Simulation summary

Compound & Symmetry & System & Theory & Remark & Ionization potential (IP) [eV] & measured \\
\hline
InGaAlAs3 & - & (10-10) film, about 7 Å thick (on the ordered crystal's own axes) & r2SCAN meta-GGA & - & 5.1 & - \\
wurtzite silicon carbide & - & (11-20) surface plane, hydrogen-terminated film, 4.6 Å thick & DFT (PBEsol) & - & 5.5 & - \\
zinc-blende InSb & F-43m & (110) surface, 13.8 Å film & WC & - & 4.4 & ionisation energy 4.84 eV (single crystal, (110) face, 1x1 surface) \\
Si2N2O (disilicon dinitride oxide) & - & (110) slab, ca. 9 Å thick, outermost nitrogen exchanged for antimony & HSE06@PBE & - & 5.3 & - \\
zinc-blende SiGe & F-43m & (110) surface, 3.9 Å film, hydrogen-capped & revTPSS & - & 5.1 & - \\
Bi3SbSe3Te3 & #8 & (010) surface plane, slab thickness = 4.2 Å & DFT (PBEsol) & - & 4.9 & - \\
B1 zinc oxide & - & (110) surface plane, slab thickness = 6.1 Å & DFT (PBE) & - & 5.3 & ZnO (P63mc): ionisation energy 7.3 eV (n-type, photoelectric emission) \\
PbAl2HfO6 & #164 & (11-20) surface plane, slab thickness = 3.5 Å & DFT-LDA & - & 5.6 & - \\
Ge7C & Cm & (010) surface, 3.8 Å film & PBE+D3 & - & 5.0 & - \\
Bi2SeTe2 & R3m & sheet, 2 layers & r2SCAN+D3(BJ) & doubtful & 5.8 & - \\
Bi6Sb2Se7S5 & - & atomically thin sheet & DFT (PBEsol) & doubtful & 5.9 & - \\
Ga2SeS & #156 & atomically thin sheet, N = 2 layers & PBE+D3 & doubtful & 5.8 & - \\
TlPbI3 (thallium lead iodide) & #63 & (110) surface plane, slab thickness = 17.5 Å & r2SCAN meta-GGA & - & 6.2 & - \\
ScBiSb2Te6 & - & neutral Te vacancy (site 4 of 6) in a sheet, periodic cell with 20 atoms & r2SCAN meta-GGA & doubtful & 4.8 & - \\
GaSc2N3 & #164 & (10-10) surface plane, slab thickness = 8.2 Å & PW91 & - & 4.3 & - \\
β-gallium oxide & - & (100) surface plane, slab thickness = 6.0 Å & revPBE & - & 6.9 & - \\
TlI (thallium iodide) & #63 & atomically thin sheet, N = 3 layers & HSE06@PBE & - & 5.5 & TlI (Cmcm): ionisation energy 5.6 eV (photoelectric emission) \\
orthorhombic zinc silicon nitride & #33 & (100) surface plane, slab thickness = 5.2 Å & r2SCAN meta-GGA & - & 5.6 & - \\
WS2 (tungsten disulfide) & #194 & atomically thin sheet, 1L nanosheet & DFT (PBEsol) & - & 5.7 & WS2 (R3m): ionisation energy 5.74 eV (film, 1 layer) \\
ZrTiO4 (zirconium titanate) & #4 & (001) surface plane, slab thickness = 15.2 Å & vdW-DF-cx & - & 4.2 & - \\
Al3As2Bi & #119 & (100) surface plane, slab thickness = 8.3 Å & RPBE & - & 4.3 & - \\
HfZrSe4 & #119 & (100) surface plane, slab thickness = 10.5 Å & HSE06 hybrid DFT & - & 6.2 & - \\
CuInSSe & #156 & (11-20) surface plane, slab thickness = 8.0 Å & MS2 & - & 5.1 & - \\
AlN (aluminum nitride) & - & (10-10) slab, ca. 8 Å thick, outermost aluminum exchanged for indium & DFT (PBE) & - & 4.7 & - \\
CrSiTe3 (chromium silicon telluride) & #148 & atomically thin sheet, 1L nanosheet & DFT (PBE) & - & 5.0 & - \\
SnGe3I8 & #166 & atomically thin sheet, 1L nanosheet & PBE0@PBE & - & 6.5 & - \\
t-zirconia & - & (100) surface plane, slab thickness = 9.0 Å & DFT-LDA & - & 5.6 & - \\
In6As3SbP2 & #157 & (10-10) surface plane, slab thickness = 6.4 Å & DFT (PBEsol) & - & 5.2 & - \\
C & Fd-3m & (110) surface, 5.0 Å film, hydrogen-capped & DFT (PBE) & - & 3.5 & - \\
InGa3Se4 & #11 & atomically thin sheet, 1L nanosheet & PBE+D3(BJ) & doubtful & 5.8 & - \\
BiSbSeSTe & - & atomically thin sheet & HSE06@PBE & - & 6.0 & - \\
SnGeSi & #12 & (001) surface plane, hydrogen-terminated film, 10.6 Å thick & HSE06 hybrid DFT & - & 5.0 & - \\